| Crystal | Symmetry | Case | lab value | Theory | Remark | Result |
|---|---|---|---|---|---|---|
| Sc2Au2CuZnAl2 | P-4m2 | - | - | PET-MAD-S 1.6 (machine-learned potential) | without LO-TO splitting | top zone-centre optical mode 280 cm⁻¹ |
| CsScGeBr6 | P312 | - | - | SevenNet-0 (machine-learned potential) | - | frequency of the lowest Γ-point optical mode (negative values denote imaginary frequencies) -39.18 cm⁻¹ |
| K2NiF4-type calcium orthosilicate | - | biaxially strained by +3% in the (100) plane | unstrained Ca2SiO4 (P21/c): volume 14.02 Å³/atom (298 K, diffraction) | MACE-MPA-0 (machine-learned potential) | - | atomic volume 11.4 Å3/atom |
| Na2TlPO4 | Imm2, no. 44 | - | - | DFT (r2SCAN) | without LO-TO splitting | top zone-centre optical mode 1022 cm⁻¹ |
| CuAgHgGeS4 | I-4, no. 82 | - | - | HSE12s | - | hole conductivity effective mass (directional harmonic mean) 0.389 mₑ |
| Ru4GeSi3 | R3, no. 146 | P = 8 GPa | - | rev-vdW-DF2 | - | computed minimum direct energy gap 0.296 eV |
| RbBeCl3 | Cmc2_1, no. 36 | [001] axis strained uniaxially by +1.6% | - | DFT (PBEsol) | - | frequency of the lowest Γ-point optical mode (negative values denote imaginary frequencies) 34.38 cm⁻¹; mean clamped-ion dielectric constant 2.552; orientationally averaged refractive index in the long-wavelength limit 1.597 |
| InAuSb2 | Pmm2, no. 25 | - | - | DFT (PBEsol) | doubtful: the cells may differ in a second way, such as a distortion that only some of them made, so their differences needn't come from the stated change | frequency of the lowest Γ-point optical mode (negative values denote imaginary frequencies) 34.44 cm⁻¹ |
| CsRbKIrBr6 | F-43m, no. 216 | - | - | LAK | - | hole conductivity effective mass (directional harmonic mean) 2.638 mₑ |
| ScAl3N4 | R3m | +1.5% biaxial strain in the (0001) plane | - | r2SCAN+D3(BJ)-ATM | - | elastic strain energy 6.628 meV atom⁻¹; mean in-plane stress σ_∥ (positive = tensile) 6.104 GPa |
| BeMg3SeTeS2 | Cm | - | - | DFT (PBEsol) | - | hole conductivity effective mass (directional harmonic mean) 0.563 mₑ; VRH shear modulus G 18.74 GPa; Hill-averaged Young's modulus 50.38 GPa; maximum zone-centre phonon frequency ω_max of the modelled cell 497.4 cm⁻¹; energy of mixing ΔE_mix (reference states: BeMg3SeTe3 and BeMg3SeS3, both in space group Cm) -29.24 meV atom⁻¹; Poisson's ratio ν_H in the Hill approximation 0.345 |
| ZnNi2V2O8 | Cmce, no. 64 | - | - | N12 | - | atomic volume 10.5 Å3/atom |